fergusonite yttrium orthotantalate (C2/c)
functional: SG4
theoretical widest gap in the density of states around EF: 3.977 eV
theoretical HOMO-LUMO gap: 3.977 eV
lab value: optical gap = 5.0 eV (single crystal, absorption edge from Tauc plots of polarized transmittance)

(001) TaIr surface (Pmma), 4.8 Å film
functional: GGA-PBEsol
WF: 4.6 eV

Ba2MgAs2 (Cmc21), Rb substituting for Ba (Rb_Ba) (7-fold site), 1 in 12
functional: PET-OMat-S (machine-learned potential)
substitution energy E_sub: 1.9 eV

Cd2Hg2S3Se (Pm), Cl substituting for Se (Cl_Se), 1 in 4
functional: vdW-DF2
substitution energy E_sub: -0.8 eV

(110) Hf3Fe2Cu surface (P4/mmm), 6.6 Å film
functional: r²SCAN
WF: 4.2 eV

Ga5Al2Sb7 (R3m), neutral Ga vacancy (V_Ga) (site 4 of 5), 42-atom cell
functional: GGA-PBEsol
remark: doubtful: it relaxed to a cell whose proportions differ from the given one's by over 8%
M_tot per cell: 0.951 Bohr magnetons
maximum local spin moment: 0.092 Bohr magnetons

Sr2Mg2SiGe (P4mm), neutral Si vacancy (V_Si), 24-atom cell
functional: HSE
density of states within about 0.4 eV of the Fermi energy: 0.285 states/eV per atom

(010) CsSnF2Br surface (Cm), 3.6 Å film
functional: r²SCAN
ionization energy: 5.8 eV

Sc2CF2 (R-3m), sheet, 1 layer
functional: rev-vdW-DF2
E_form: -2.6 eV atom⁻¹

TiNiCo6 (Fm-3m)
functional: OFR2
remark: doubtful
density of states within about 0.4 eV of the Fermi energy: 1.075 states/eV per atom
spin polarization around the Fermi energy: -56.17 %
maximum local spin moment: 1.420 Bohr magnetons
energy of mixing ΔE_mix (reference states: TiCo3 and NiCo3, both in space group Pm-3m): 63.50 meV per atom

Y3Cu2Pd2Ga4 (Cm)
functional: GGA-PBEsol
volume: 18 Å³/atom

Co2FeAl (I4/mmm)
functional: HSE
theoretical band-gap energy: 0.0 eV

(001) La2Ni3Si2 surface (C2/m), 5.9 Å film
functional: PET-OMat-S (machine-learned potential)
surface energy σ: 1.3 J m-2

KBiO2 (C2/c)
functional: MACE-MPA-0 (machine-learned potential)
E_form: -1.5 eV atom⁻¹

Zr2Ni2GeSb (Fdd2), Ta substituting for Zr, 1 in 8
functional: BEEF-vdW
remark: doubtful: it includes the strain energy of another functional's geometry
substitution energy E_sub: 2.0 eV

HgCoS2 (R-3m)
functional: PET-OMat-S (machine-learned potential)
volume: 19 Å³/atom